First-principles data

DFT-r2SCAN predicts that indium trihydroxide (In(OH)₃) [Cc] has a ΔH_f of -1.4 eV/atom. When In(OH)3 (Im-3) is measured, the formation enthalpy is -895 kJ/mol (298 K).

DFT-r2SCAN predicts that La(OH)₂Cl [P2₁/m] has a ΔH_f of -2.3 eV/atom.

DFT-r2SCAN predicts that RbInW2O8 [P-3m1] has a ΔH_f of -2.2 eV/atom.

DFT-r2SCAN gives zinc disulfide (ZnS₂) [P2₁2₁2₁] a ΔH_f of -0.5 eV/atom.

DFT-r2SCAN predicts that KSF (K₂SiF₆) [P3̄m1] has a ΔH_f of -3.4 eV/atom. As measured, K2SiF6 (Fm-3m) has a formation enthalpy of -2956 kJ/mol (298 K).

r2SCAN+rVV10 gives Rb3Sb2Cl9 [P-3m1] a ΔH_f of -1.6 eV/atom.

DFT-r2SCAN predicts that NiBe₃Al₂ [R3̄m] has a ΔH_f of -0.3 eV/atom.

DFT-r2SCAN predicts that trizirconium tetranitride (Zr₃N₄) [P2/m] has a ΔH_f of -1.5 eV/atom.

DFT-r2SCAN gives half-Heusler TbNiSb [F-43m] a ΔH_f of -1.0 eV/atom.

DFT-r2SCAN gives BaHfCo₄P₄ [P4/mmm] a ΔH_f of -0.8 eV/atom.

DFT-PBE predicts that Ba₂Rh [P3̄m1] has a ΔH_f of -0.2 eV/atom.

vdW-DF-cx predicts that Tl₄OF₂ [I4̄2m] has a ΔH_f of -1.2 eV/atom.

DFT-r2SCAN gives HfZrO4 [P-4m2] a ΔH_f of -3.7 eV/atom.

DFT-r2SCAN predicts that Re₁₀Ga₁₁Si₉ [P4] has a ΔH_f of -0.3 eV/atom.

DFT-r2SCAN gives ZrGeSi [Cmcm] (no spin) a ΔH_f of -0.6 eV/atom.

DFT-r2SCAN gives Eu₂BiO₂ [I4/mmm] a ΔH_f of -2.4 eV/atom.

r2SCAN+rVV10 predicts that rhombohedral yttrium oxide chloride has a ΔH_f of -3.5 eV/atom. Experimentally, YOCl (P4/nmm) has a formation enthalpy of -1005 kJ/mol (powder, 298 K, solution calorimetry in 4 N HCl).

r2SCAN+rVV10 predicts that BaYInTe₄ [Pnma] has a ΔH_f of -1.4 eV/atom.

DFT-r2SCAN gives anhydrous cadmium sulfate (CdSO₄) [P6₂22] a ΔH_f of -1.5 eV/atom. When CdSO4 (Pmn21) is measured, the formation enthalpy is -1.613 eV/atom (298 K).

DFT-r2SCAN predicts that W₂Os₂Ir [Cmcm] has a ΔH_f of -0.1 eV/atom.

DFT-PBE predicts that KNi₂As₂ [I4/mmm] has a ΔH_f of -0.4 eV/atom.

DFT-r2SCAN predicts that NdTmSiO₅ [P2₁/c] has a ΔH_f of -3.6 eV/atom.

r2SCAN+rVV10 predicts that BaAuGe₃ [I4mm] has a ΔH_f of -0.5 eV/atom.

DFT-r2SCAN gives LuCoNi [Imma] a ΔH_f of -0.3 eV/atom.